Simulation summary

TiSc₂SiO₇ (space group Cm, no. 8) by rigid-ion Morse (force field) -> cell volume per atom 12.5 Å³/atom
Cu₂CeSiGe (space group I4mm, no. 107) by r²SCAN (remark: doubtful) -> cell volume per atom 17.0 Å³/atom
rutile-type ZrO2 (space group P42/mnm) by rigid-ion Morse (force field) -> cell volume per atom 12.8 Å³/atom; vs lab value: ZrO2 (P21/c): volume 11.72 Å³/atom (diffraction)
Cs2PtF6 (space group Fm-3m) by r²SCAN -> cell volume per atom 20.5 Å³/atom
Sr4Sb4Bi3P (space group I4mm) by MACE-MPA-0 (machine-learned potential) -> cell volume per atom 34.9 Å³/atom
Ag2Ni2Cd3Sn3 (space group Pm) by r²SCAN -> cell volume per atom 19.8 Å³/atom
ordered AlAs₀.₈₇₅P₀.₁₂₅ (space group P3m1, no. 156) by SevenNet-l3i5 (machine-learned potential) -> cell volume per atom 23.1 Å³/atom
Cd4Zn2Te5S (space group P1) by Stillinger-Weber (force field) -> cell volume per atom 30.3 Å³/atom
FeMnLi₂As₂O₈ (space group Pmc2₁, no. 26) by r²SCAN (remark: not the ground state) -> cell volume per atom 11.3 Å³/atom
Li2BaCaH6 (space group Fm-3m) by LDA -> cell volume per atom 10.4 Å³/atom
BiSbTe3 (space group P2/m) by PET-OMat-S+D3(BJ) (machine-learned potential) -> cell volume per atom 33.0 Å³/atom
Ni₂Fe₅ (space group C2/m, no. 12) by PBEsol -> cell volume per atom 10.9 Å³/atom
NbSiC₂ (space group R3m, no. 160) by r²SCAN -> cell volume per atom 12.3 Å³/atom
NbWVTiO₈ (space group Pmmm, no. 47) by SevenNet-l3i5 (machine-learned potential) (remark: doubtful: it relaxed to a cell whose proportions differ from the given one's by over 8%) -> cell volume per atom 11.6 Å³/atom
ordered Sn₀.₅Ge₀.₅S (space group Pmc2₁, no. 26) by LDA -> cell volume per atom 21.1 Å³/atom
HfSiO4 (space group P21/c) by PBEsol -> cell volume per atom 10.1 Å³/atom; vs lab value: HfSiO4 (I41/amd): volume 10.73 Å³/atom (diffraction)